Calculated properties

r²SCAN predicts that SrCdSbH (P3m1) has a V/N of 24.1 Å³ per atom. r²SCAN gives Li2BaMg2Ge2 (R-3m) a V/N of 22.8 Å³ per atom. Experiment gives it a volume of 22.88 Å³/atom (298 K, diffraction). r²SCAN predicts that MnCo (Cmmm) has a V/N of 11.8 Å³ per atom. r2SCAN+U predicts that brownmillerite Sr2Fe2O5 (Pbcm) has a V/N of 13.6 Å³ per atom. In experiments on Sr2Fe2O5 (Ima2), the volume is 13.57 Å³/atom (diffraction). r2SCAN+rVV10 gives Sn2TaS2 (P63/mmc) a V/N of 22.5 Å³ per atom. r²SCAN predicts that ScMo (P4/nmm) has a V/N of 19.6 Å³ per atom. r²SCAN gives La4O4Te3 (Amm2) a V/N of 23.5 Å³ per atom. r²SCAN gives YRhSi3 (Cmmm) a V/N of 17.7 Å³ per atom. r2SCAN+rVV10 gives C14H15ClN4O (P-1) a V/N of 9.5 Å³ per atom. r²SCAN predicts that Sr2RhPtSn4 (Amm2) has a V/N of 24.9 Å³ per atom. r²SCAN predicts that CaMgNbO4F (C2/c) has a V/N of 13.3 Å³ per atom. r²SCAN gives Na2CaGe6O14 (C2) a V/N of 12.2 Å³ per atom.